Simulation summary

r²SCAN gives Al<sub>2</sub>GaGeNi<sub>4</sub> (No. 123) ((1+1) SL) a DOS near E<sub>F</sub> (about ±0.4 eV) of 0.374 states/eV per atom. DFT-LDA predicts that MoN<sub>2</sub>Zr (No. 187) has a DOS near E<sub>F</sub> (about ±0.4 eV) of 0.513 states/eV per atom. LAK predicts that C<sub>2</sub>TiV (No. 166) has a DOS near E<sub>F</sub> (about ±0.4 eV) of 0.383 states/eV per atom. GGA-PBE gives AlAs<sub>2</sub>Ga<sub>2</sub>InN<sub>2</sub> (No. 156) ((2+2) SL) a DOS near E<sub>F</sub> (about ±0.4 eV) of 0.215 states/eV per atom. GGA-PBE predicts that CoNiPd (No. 156) has a DOS near E<sub>F</sub> (about ±0.4 eV) of 1.259 states/eV per atom, a spin polarisation in the vicinity of the Fermi level of -68.56 % and a largest atomic spin magnetic moment of 1.865 μB. r2SCAN+rVV10 predicts that GaSiSr (No. 51) ((1+1) SL) has a DOS near E<sub>F</sub> (about ±0.4 eV) of 0.405 states/eV per atom. r²SCAN predicts that HgSiN2 (P3m1) (remark: doubtful) has a DOS near E<sub>F</sub> (about ±0.4 eV) of 0.079 states/eV per atom. GGA-PBEsol gives BiO<sub>3</sub>Ru (No. 161) (remark: doubtful) a DOS near E<sub>F</sub> (about ±0.4 eV) of 0.624 states/eV per atom. r²SCAN gives MoP<sub>2</sub>Sb<sub>2</sub>W (No. 8) a DOS near E<sub>F</sub> (about ±0.4 eV) of 0.415 states/eV per atom. optB86b-vdW predicts that GeSe<sub>2</sub> (No. 164) (remark: doubtful) has a DOS near E<sub>F</sub> (about ±0.4 eV) of 0.314 states/eV per atom. GGA-PBEsol gives Sc2TaVAl2As2 (Pm) (2 + 2 superlattice) a DOS near E<sub>F</sub> (about ±0.4 eV) of 0.487 states/eV per atom. PBEsol+SOC gives GeMoSi (No. 65) a DOS near E<sub>F</sub> (about ±0.4 eV) of 0.185 states/eV per atom. r²SCAN predicts that MoN (No. 194) has a DOS near E<sub>F</sub> (about ±0.4 eV) of 0.372 states/eV per atom. DFT-LDA gives Au<sub>2</sub>GeLu<sub>2</sub>Sn (No. 156) ((2+2) SL) a DOS near E<sub>F</sub> (about ±0.4 eV) of 0.171 states/eV per atom. GGA-PBEsol predicts that Ni<sub>2</sub>SSe (No. 160) ((2+2) SL) has a DOS near E<sub>F</sub> (about ±0.4 eV) of 0.539 states/eV per atom. r²SCAN predicts that Ge<sub>4</sub>LaSr (No. 191) ((1+1) SL) has a DOS near E<sub>F</sub> (about ±0.4 eV) of 0.463 states/eV per atom. rVV10 gives NbS<sub>3</sub>Se<sub>2</sub>Ta<sub>2</sub>Te<sub>3</sub>W (No. 156) ((2+2) SL) a DOS near E<sub>F</sub> (about ±0.4 eV) of 0.637 states/eV per atom. GGA-PBEsol predicts that Ti4Ta2AlCrC4 (P-6m2) (1 + 1 superlattice) has a DOS near E<sub>F</sub> (about ±0.4 eV) of 0.449 states/eV per atom, a spin polarisation in the vicinity of the Fermi level of 4.37 % and a largest atomic spin magnetic moment of 2.400 μB. SCAN predicts that Ba<sub>4</sub>BiSb (No. 123) ((2+2) SL) has a DOS near E<sub>F</sub> (about ±0.4 eV) of 0.534 states/eV per atom. GGA-PBE gives ZrNbCN (P4/mmm) (1 + 1 superlattice) a DOS near E<sub>F</sub> (about ±0.4 eV) of 0.380 states/eV per atom. r2SCAN+rVV10 gives Cu<sub>3</sub>Ir (No. 166) a DOS near E<sub>F</sub> (about ±0.4 eV) of 0.573 states/eV per atom. Measurements on Co0.75Mn0.25 (alloy, Fm-3m) find an ordered moment of 0.6 μB (for Co, average moment). GGA-PBE gives Co<sub>3</sub>Mn (No. 25) (remark: doubtful) a DOS near E<sub>F</sub> (about ±0.4 eV) of 1.441 states/eV per atom, a spin polarisation in the vicinity of the Fermi level of -8.26 % and a largest atomic spin magnetic moment of 1.402 μB. GGA-PBEsol predicts that Au<sub>2</sub>In<sub>3</sub>Pd<sub>2</sub>Sn (No. 25) has a DOS near E<sub>F</sub> (about ±0.4 eV) of 0.370 states/eV per atom. r²SCAN predicts that TiAl3-type Ga<sub>3</sub>Ta has a DOS near E<sub>F</sub> (about ±0.4 eV) of 0.203 states/eV per atom.